Calculated properties

Sr2IrO4 (distrontium iridium tetroxide) (space group P2/m, No. 10) was studied in DFT-r2SCAN, where its polycrystalline longitudinal sound velocity equals 4.916 km s⁻¹, its shear sound speed (polycrystalline) equals 2.696 km s⁻¹ and its θ_D from elastic constants equals 349.2 K.
Within PET-OMat-S (machine-learned potential), RuIr3 (space group Pm-3m) (on the lattice of FeIr3) is found to have a polycrystalline longitudinal sound velocity of 5.912 km s⁻¹, a shear sound speed (polycrystalline) of 3.459 km s⁻¹ and a θ_D from elastic constants of 474.8 K.
L12-ordered AgCu3 was studied in DFT (LDA), where its polycrystalline longitudinal sound velocity equals 4.972 km s⁻¹, its shear sound speed (polycrystalline) equals 2.356 km s⁻¹ and its θ_D from elastic constants equals 342.6 K.
SrCaY4O8 (space group F-43m) was studied in MACE-MPA-0 (machine-learned potential), where its polycrystalline longitudinal sound velocity equals 6.158 km s⁻¹, its shear sound speed (polycrystalline) equals 3.143 km s⁻¹ and its θ_D from elastic constants equals 410.1 K.
Within DFT-PBEsol, LiPt3 (space group Pm-3m, No. 221) (with the lattice vectors of ErPt3) is found to have a polycrystalline longitudinal sound velocity of 3.062 km s⁻¹, a shear sound speed (polycrystalline) of 1.803 km s⁻¹ and a θ_D from elastic constants of 233.4 K.
Within DFT-r2SCAN, YCo2Sb2 (space group I4/mmm, No. 139) is found to have a polycrystalline longitudinal sound velocity of 4.590 km s⁻¹, a shear sound speed (polycrystalline) of 2.321 km s⁻¹ and a θ_D from elastic constants of 288.9 K.
Within DFT-PBEsol, Cr3Co (space group Pm-3n) is found to have a polycrystalline longitudinal sound velocity of 7.415 km s⁻¹, a shear sound speed (polycrystalline) of 3.995 km s⁻¹ and a θ_D from elastic constants of 599.1 K.
SrCu3Si4O12 (space group Im-3, No. 204) was studied in MACE-MPA-0 (machine-learned potential), where its polycrystalline longitudinal sound velocity equals 9.085 km s⁻¹, its shear sound speed (polycrystalline) equals 5.261 km s⁻¹ and its θ_D from elastic constants equals 837.4 K.
FeRhPd2 (space group P4/mmm, No. 123) was studied in DFT-PBEsol, where its polycrystalline longitudinal sound velocity equals 5.546 km s⁻¹, its shear sound speed (polycrystalline) equals 2.914 km s⁻¹ and its θ_D from elastic constants equals 405.4 K.
Fe7Cu (space group Fm-3m, No. 225) was studied in SevenNet-l3i5 (machine-learned potential), where its polycrystalline longitudinal sound velocity equals 4.353 km s⁻¹, its shear sound speed (polycrystalline) equals 2.056 km s⁻¹ and its θ_D from elastic constants equals 301.4 K.
Within PET-MAD-S 1.6 (machine-learned potential), Tl2CdZnF6 (space group Fm-3m, No. 225) is found to have a polycrystalline longitudinal sound velocity of 3.803 km s⁻¹, a shear sound speed (polycrystalline) of 1.789 km s⁻¹ and a θ_D from elastic constants of 240.9 K.
Lu5TiZn6 (space group Immm, No. 71) was studied in DFT-r2SCAN, where its polycrystalline longitudinal sound velocity equals 3.792 km s⁻¹, its shear sound speed (polycrystalline) equals 2.144 km s⁻¹ and its θ_D from elastic constants equals 262.4 K.
SrCaAgMg (space group Cm, No. 8) was studied in DFT-r2SCAN, where its polycrystalline longitudinal sound velocity equals 3.280 km s⁻¹, its shear sound speed (polycrystalline) equals 1.559 km s⁻¹ and its θ_D from elastic constants equals 163.9 K.
BeCu3S4 (space group P-43m, No. 215) was studied in SevenNet-0 (machine-learned potential), where its polycrystalline longitudinal sound velocity equals 5.584 km s⁻¹, its shear sound speed (polycrystalline) equals 2.263 km s⁻¹ and its θ_D from elastic constants equals 296.9 K.
Within DFT-r2SCAN, MnRh2S4 (space group Fd-3m) is found to have a polycrystalline longitudinal sound velocity of 5.605 km s⁻¹, a shear sound speed (polycrystalline) of 2.901 km s⁻¹ and a θ_D from elastic constants of 369.4 K.
SrMnPb (space group P4/nmm, No. 129) was studied in DFT-PBEsol (remark: not the ground state), where its polycrystalline longitudinal sound velocity equals 3.094 km s⁻¹, its shear sound speed (polycrystalline) equals 1.767 km s⁻¹ and its θ_D from elastic constants equals 192.9 K.
Within DFT-PBEsol, WCo7 (space group Fm-3m) is found to have a polycrystalline longitudinal sound velocity of 6.021 km s⁻¹, a shear sound speed (polycrystalline) of 3.215 km s⁻¹ and a θ_D from elastic constants of 482.7 K.
Within PET-OMat-S (machine-learned potential), Mn7Pb (space group Fm-3m) is found to have a polycrystalline longitudinal sound velocity of 5.013 km s⁻¹, a shear sound speed (polycrystalline) of 2.602 km s⁻¹ and a θ_D from elastic constants of 365.6 K.
Within SevenNet-l3i5 (machine-learned potential), PbCa3O4 (space group Pm-3m) is found to have a polycrystalline longitudinal sound velocity of 5.537 km s⁻¹, a shear sound speed (polycrystalline) of 3.147 km s⁻¹ and a θ_D from elastic constants of 421.0 K.
ScWN3 (space group Pmc21) was studied in DFT-PBEsol, where its polycrystalline longitudinal sound velocity equals 6.041 km s⁻¹, its shear sound speed (polycrystalline) equals 3.007 km s⁻¹ and its θ_D from elastic constants equals 442.3 K.
MgLaYAl (space group P-43m) was studied in DFT-PBEsol, where its polycrystalline longitudinal sound velocity equals 4.401 km s⁻¹, its shear sound speed (polycrystalline) equals 2.518 km s⁻¹ and its θ_D from elastic constants equals 280.3 K.
NbMn4Co (space group F-43m, No. 216) was studied in PET-OMat-S (machine-learned potential), where its polycrystalline longitudinal sound velocity equals 6.138 km s⁻¹, its shear sound speed (polycrystalline) equals 2.988 km s⁻¹ and its θ_D from elastic constants equals 435.3 K.
Hg4P6N12S (space group I-43m, No. 217) was studied in PET-OMat-S (machine-learned potential), where its polycrystalline longitudinal sound velocity equals 6.176 km s⁻¹, its shear sound speed (polycrystalline) equals 3.261 km s⁻¹ and its θ_D from elastic constants equals 452.5 K.
Within DFT-PBEsol, CaAgAs (space group P-6m2) is found to have a polycrystalline longitudinal sound velocity of 4.167 km s⁻¹, a shear sound speed (polycrystalline) of 2.195 km s⁻¹ and a θ_D from elastic constants of 259.4 K. Experiment gives CaAgAs (P-62m) a Debye temperature of 278 K (single crystal, calorimetric, low-temperature Cp/T fit with T^3 and T^5 terms).